Simulation summary

rVV10 run on Mo1 S7 Se1 Ta3 in R3m, N_i (q = 0) defect, 36-site supercell, all Δμ = 0 relative to the elemental phases finished: E_f = 1.46 eV
HISS run on (11-20)-oriented Cu1 In1 Sc1 surface in P6_3/mmc, 6.7 Å slab finished: vacuum work function = 4.39 eV
MACE-MPA-0 (machine-learned potential) run on B1 K3 P2 in C2/c, v_B (q = 0) defect, 24-site supercell, all Δμ = 0 relative to the elemental phases finished: E_f = 0.79 eV
HISS run on (010)-oriented Al8 Cu1 Rh2 surface in C2/m, 6.8 Å slab finished: electronic density of states near the Fermi level (within about 0.2 eV) = 0.326 states/eV per atom
BEEF-vdW run on wakefieldite (YVO4), Ca_V defect, 1 out of 6 finished: cell spin magnetic moment = 1 Bohr magnetons, maximum atom-resolved spin moment = 0.594 Bohr magnetons
r2SCAN+D3(BJ) run on monoclinic Na3ScF6 finished: cell volume per atom = 12.7 A^3/atom; vs measured: volume 13.20 Å³/atom (diffraction)
DFT (PBEsol) run on SrAg4Ge2 in Cmmm finished: softest optical mode frequency at q = 0 (negative if unstable) = 56.33 cm-1
MACE-MPA-0 (machine-learned potential) run on Co5 Sc1 Zr4 in P4/mmm (remark: without LO-TO splitting) finished: maximum zone-center phonon frequency (no LO-TO splitting) = 223 cm-1
r2SCAN meta-GGA run on CaPt5Sb in P-1, Sn substituting for Sb, 1 in 6 (remark: doubtful: it includes the strain energy of another functional's geometry) finished: substitutional energy = -0.02 eV
r2SCAN+rVV10 run on SrSc2O4 in Cmcm, Pb substituting for Sc, 1 in 12 finished: cell spin magnetic moment = 1 Bohr magnetons, maximum atom-resolved spin moment = 0.187 Bohr magnetons
r2SCAN meta-GGA run on Cl3 I1 N1 V1, S_Cl defect (site 3 of 3) in a sheet, 16.7% S-doped finished: unit-cell parameter a = 5.981 Å, b lattice parameter = 7.871 Å, geometric thickness (center to center of the outermost atoms) = 5.856 Å, average distance from the dopant site to its nearest neighbor = 2.277 Å, relative change in area per atom = 3.791 %
DFT (PBEsol) run on Mn6 N1 in C2/m, v_Mn (q = 0) defect, 28-atom host supercell (remark: doubtful) finished: electronic density of states near the Fermi level (within about 0.4 eV) = 1.139 states/eV per atom, degree of spin polarisation around EF = -0.21 %, cell spin magnetic moment = 0.652 Bohr magnetons, maximum atom-resolved spin moment = 1.444 Bohr magnetons